Computed values

orthorhombic tridymite (SiO2) (C2221) (+2% [010] uniaxial strain, lateral dimensions fixed) was studied in PBE+D3 (remark: doubtful), where its reciprocal of the direction-averaged inverse hole effective mass equals 2.629 m_0.
Within DFT (PBE), La5ScO9 (P3m1) (remark: doubtful) is found to have a reciprocal of the direction-averaged inverse hole effective mass of 5.896 m_0.
Ga2AlN3 (P63mc) was studied in mBJ, where its reciprocal of the direction-averaged inverse hole effective mass equals 0.700 m_0.
Within PBEsol+D3(BJ), cubic LaAlO3 (+1.6% equibiaxial strain in (001)) (remark: doubtful) is found to have a reciprocal of the direction-averaged inverse hole effective mass of 0.879 m_0.
Within TASK, cubic K2PtBr6 (applied [110]–[001] shear of +3.6%) is found to have a reciprocal of the direction-averaged inverse hole effective mass of 1.221 m_0.
ordered In0.4Ga0.4Al0.2P (R3m) (at 1.5 gigapascals) was studied in PBE+D3, where its reciprocal of the direction-averaged inverse hole effective mass equals 0.216 m_0.
Within DFT (PBEsol), ordered Cd0.5Zn0.5S (P3m1) is found to have a reciprocal of the direction-averaged inverse hole effective mass of 0.383 m_0, a Voigt–Reuss–Hill shear modulus of 23.29 GPa, a Young's modulus (Voigt–Reuss–Hill average) of 62.64 GPa, a stiffness matrix element C11 of 95.55 GPa and a stiffness matrix element C12 of 51.70 GPa.
Measurements on TiO2 (anatase, I41/amd) find a hole mass of 0.8 m_e. TiO2 (P6222) was studied in DFT (PBEsol) (remark: doubtful), where its reciprocal of the direction-averaged inverse hole effective mass equals 1.679 m_0.
Experimentally, unstrained CdGa2S4 (I-4) has a hole mass of 0.59 m_e (single crystal, 10 K, analysis of measured exciton spectra). CdGa2S4 (Fd-3m) (uniaxial strain ε = -2.4% along [001]) was studied in mBJ (remark: doubtful), where its reciprocal of the direction-averaged inverse hole effective mass equals 0.837 m_0.
CsLuC2O6 (C2/c) (+1% uniaxial strain along [100]) was studied in DFT (PBE) (remark: doubtful), where its reciprocal of the direction-averaged inverse hole effective mass equals 2.916 m_0.
Within DFT (r2SCAN), ordered In0.8Al0.2P0.2As0.8 (Cm) ((010)-plane biaxial strain: -3%, cell clamped out of plane) is found to have a reciprocal of the direction-averaged inverse hole effective mass of 0.160 m_0, an E_strain of 24.42 meV atom⁻¹ and an average in-plane stress (σxx + σyy)/2 (tensile > 0) of -5.170 GPa.
When unstrained GaP (sphalerite, F-43m) is measured, the hole mass is 0.67 m_e. Within GLLB-SC, zinc-blende GaP (-1% equibiaxial strain in (110)) is found to have a reciprocal of the direction-averaged inverse hole effective mass of 0.246 m_0.
AlN (P63/mmc) (at 1.5 gigapascals) was studied in DFT (LDA), where its reciprocal of the direction-averaged inverse hole effective mass equals 1.661 m_0.
Within DFT (LDA), WMo3S8 (P-6m2) is found to have a reciprocal of the direction-averaged inverse hole effective mass of 0.699 m_0.
WMoTe4 (P-6m2) (+1% biaxial strain in the (0001) plane) was studied in rev-vdW-DF2, where its reciprocal of the direction-averaged inverse hole effective mass equals 1.314 m_0, its E_strain equals 2.305 meV atom⁻¹ and its average in-plane stress (σxx + σyy)/2 (tensile > 0) equals 1.482 GPa.
Within DFT (PBEsol), La2PbS4 (I-42d) (-2.4% biaxial strain in the (110) plane) is found to have a reciprocal of the direction-averaged inverse hole effective mass of 0.770 m_0, an E_strain of 10.12 meV atom⁻¹ and an average in-plane stress (σxx + σyy)/2 (tensile > 0) of -2.873 GPa.
Within DFT (PBEsol), ordered ZnSe0.5S0.25Te0.25 (Pm) (-1.5% equibiaxial strain in (010)) is found to have a reciprocal of the direction-averaged inverse hole effective mass of 0.239 m_0, an E_strain of 4.321 meV atom⁻¹ and an average in-plane stress (σxx + σyy)/2 (tensile > 0) of -1.825 GPa.
BaAl2TiO6 (R32) was studied in DFT (r2SCAN), where its reciprocal of the direction-averaged inverse hole effective mass equals 1.002 m_0.
Within PBE+D3(BJ), ordered W0.75Mo0.25Se1.5Te0.5 (Pmm2) (uniaxial strain ε = -1% along [001]) (remark: doubtful) is found to have a reciprocal of the direction-averaged inverse hole effective mass of 0.601 m_0.
Within PBE+D3, AlB5N6 (P-62m) (uniaxial strain ε = -1.5% along [1-100]) is found to have a reciprocal of the direction-averaged inverse hole effective mass of 0.914 m_0.
ordered YTa0.5Nb0.5O4 (C2) (-1% equibiaxial strain in (001)) was studied in DFT (PBE), where its reciprocal of the direction-averaged inverse hole effective mass equals 1.861 m_0.
Within DFT (PBEsol), CdZn2S2Se (Imm2) is found to have a reciprocal of the direction-averaged inverse hole effective mass of 0.308 m_0.
As measured, unstrained NiPS3 (C2/m) has an ordered moment of 1.05 μB (for Ni, by neutron diffraction). NiPS3 (C2/m) (+0.5% equibiaxial strain in (001)) was studied in rev-vdW-DF2, where its reciprocal of the direction-averaged inverse hole effective mass equals 0.772 m_0, its largest local magnetic moment (spin contribution) equals 1.042 Bohr magnetons, its E_strain equals 0.420 meV atom⁻¹ and its average in-plane stress (σxx + σyy)/2 (tensile > 0) equals 0.884 GPa.
α-NaAlO2 (R-3m) (+1% uniaxial strain along [1-100], other dimensions held) was studied in PBE+D3 (remark: doubtful), where its reciprocal of the direction-averaged inverse hole effective mass equals 2.412 m_0.